DFT results

Calculations on cubic Br₃CsSn (Pm3̄m, #221) with rSCAN yield a volume of 39.8 Å³/atom.
Calculations on Rb2SBr3I3 (R3m) with PET-MAD-S 1.6 (machine-learned potential) yield a volume of 36.2 Å³/atom.
With PBE+D3, we obtain for monoclinic ordered In₀.₄Ga₀.₄Al₀.₂As₀.₆P₀.₄ (Cm, #8) a volume of 24.2 Å³/atom.
With PBE, we obtain for rhombohedral C₂NbV (R3̄m, #166) a volume of 10.2 Å³/atom.
With Stillinger-Weber (force field), we obtain for orthorhombic ordered Hg₀.₇₅Zn₀.₂₅S₀.₅Se₀.₅ (Pmm2, #25) a volume of 25.2 Å³/atom.
With PET-OMat-S+D3(BJ) (machine-learned potential), we obtain for 1T-Se₂Sn a volume of 25.7 Å³/atom. When Se2Sn (P-3m1) is measured, the volume is 25.64 Å³/atom (diffraction).
Calculations on Co2Ni2GeSi3 (Pm) with GFN1-xTB (tight binding) yield a volume of 12.8 Å³/atom.
With PET-OMat-S (machine-learned potential), we obtain for rhombohedral AgAu (R3̄m, #166) a volume of 17.8 Å³/atom.